Computed values

| Formula | Symmetry | Case | Method | Result | measured |
|---|---|---|---|---|---|
| Rb5AgO2Te | P4/mmm | at the lattice parameters of Cs5AgO2Te | evGW0@r2SCAN | calculated direct gap E_g,dir 2.577 eV | - |
| InBr | Cmcm | biaxially strained by -3% in the (010) plane | HSEsol | calculated direct gap E_g,dir 1.381 eV | unstrained InBr (Cmcm): smallest direct gap 2.33 eV (2 K, polarised reflection) |
| GaNbO4 | C2/m | - | optB88-vdW | calculated direct gap E_g,dir 3.779 eV | - |
| CClN | R3m | - | TASK | calculated direct gap E_g,dir 7.432 eV | - |
| MgCdSeTe | R3m | -1% biaxial strain in the (10-10) plane | evGW0@PBEsol | calculated direct gap E_g,dir 1.938 eV | - |
| Hf2ZrSnS8 | P1 | at 1 GPa | GW (G0W0@r2SCAN) | calculated direct gap E_g,dir 1.682 eV | - |
| Sr4AsBr5 | C2/m | - | GLLB-SC | calculated direct gap E_g,dir 3.966 eV | - |
| AgAlSe2 | P-4m2 | - | HSEsol | calculated direct gap E_g,dir 1.707 eV; median of the optical transition energies 6.369 eV | AgAlSe2 (I-42d): band gap 2.55 eV |
| InAlO3 | R3c | biaxially strained by -1.5% in the (0001) plane | DD-r2SCANH | calculated direct gap E_g,dir 5.568 eV | - |
| C20H16Cl4Cu4As4 | P-1 | - | r2SCAN+D3(BJ) | calculated direct gap E_g,dir 1.625 eV | - |
| Pb3O4 | P42/mbc | biaxially strained by -2% in the (100) plane | DFT-HSE06 | calculated direct gap E_g,dir 2.190 eV | - |
| alpha-PbO2-type SnO2 | - | (100) biaxial strain, ε_∥ = -4.5%, ε_⊥ = 0 | DSH | calculated direct gap E_g,dir 5.136 eV; median of the optical transition energies 13.45 eV | SnO2 (Pbcn): band gap 3.74 eV (film, optical transmission) |
| Mg2YSbO6 | R3 | - | DFT-r2SCAN | calculated direct gap E_g,dir 4.421 eV | - |
| PbC2O4 | C2/c | biaxially strained by +1.6% in the (010) plane | sX-LDA | calculated direct gap E_g,dir 4.207 eV | - |
| SnP | Cmc21 | - | r2SCAN+D3(BJ) | calculated direct gap E_g,dir 0.926 eV | - |
| C14H9I | Pnma | at 3 GPa | DFT (LDA) | calculated direct gap E_g,dir 2.327 eV | - |
| InGaSSe | R3m | +0.8% biaxial strain in the (0001) plane | GW (G0W0@r2SCAN) | calculated direct gap E_g,dir 1.606 eV | - |
| NiAs-type BaO | P63/mmc | -3% biaxial strain in the (10-10) plane | DD-PBE0 | calculated direct gap E_g,dir 4.172 eV | unstrained BaO (NaCl type, Fm-3m): smallest direct gap 3.98 eV (single crystal, 2 K, direct gap at X point) |
| Si2H2Cl4 | P21/c | - | DFT (LDA) | calculated direct gap E_g,dir 4.289 eV | - |
| Rb4SnPb3Br12 | I4/m | at the lattice parameters of Cs4SnPb3Br12 | DFT-PBEsol | calculated direct gap E_g,dir 1.440 eV | - |
| Cs2KYBr6 | Fm-3m | biaxially strained by +2.4% in the (001) plane | B3PW91 | calculated direct gap E_g,dir 5.808 eV | - |
| Li4SnSiS6 | Cm | - | DFT-HSE06 | calculated direct gap E_g,dir 2.577 eV; hole effective mass (harmonic mean over directions) 1.093 m_e | - |
| Pb2CdBeS4 | P3m1 | - | DFT-HSE06 | calculated direct gap E_g,dir 1.642 eV; hole effective mass (harmonic mean over directions) 1.229 m_e | - |
| CdS | P3m1 | - | evGW0@r2SCAN | calculated direct gap E_g,dir 2.207 eV | CdS (wurtzite, P63mc): band gap 2.5 eV |